Computed values

formula & symmetry & functional & theoretical band gap [eV] & lab value \\
\hline
orthorhombic intermetallic SrNiSn & Pnma, no. 62 & r2SCAN & 0.00 & - \\
monoclinic GeIn$_{2}$S$_{4}$ & C2/m, no. 12 & TASK & 1.13 & - \\
Sr2Ge3O8 & C2/m & an optimally tuned hybrid with spin-orbit coupling & 5.75 & - \\
Pb2VO2(SeO3)2Cl & P21 & HSE06 & 2.37 & Pb2VO2(SeO3)2Cl (monoclinic): band gap 2.41 eV \\
Ag2BeSiTe4 & I-4 & HSE06 & 1.70 & - \\
tetragonal Li$_{2}$SiTe$_{4}$Zn & I$\bar{4}$2m, no. 121 & HSE06 & 1.80 & - \\
tetragonal titanium vanadium nitride TiV$_{2}$N & P4/nmm, no. 129 & r2SCAN & 0.00 & - \\
MgIn2N2 & R-3m & HSE06 & 1.05 & - \\
wurtz-stannite Ag$_{2}$CdGeS$_{4}$ & - & HSE06 & 1.79 & Ag2CdGeS4 (Pna21): band gap 2.32 eV (UV/vis/NIR diffuse reflectance) \\
CeAu₄Zn₂ & I4/mmm & r2SCAN & 0.00 & - \\
trigonal GeO$_{6}$PbTe & P312, no. 149 & DD-RSH-CAM with spin-orbit coupling & 4.50 & - \\
orthorhombic strontium silver germanide SrAgGe$_{2}$ & Cmcm, no. 63 & r2SCAN & 0.00 & - \\
orthorhombic cadmium beryllium telluride CdBe$_{2}$Te$_{3}$ & Cmc2$_{1}$, no. 36 & HSE06 & 2.69 & - \\
monoclinic AsCl$_{4}$Cs & P2$_{1}$, no. 4 & r2SCAN+rVV10 & 3.02 & - \\
tetragonal GaO$_{3}$Si & I4$_{1}$/a, no. 88 & r2SCANh & 4.35 & - \\
rhombohedral SSe$_{3}$Sr$_{4}$ & R$\bar{3}$m, no. 166 & G0W0 with spin-orbit coupling & 3.91 & - \\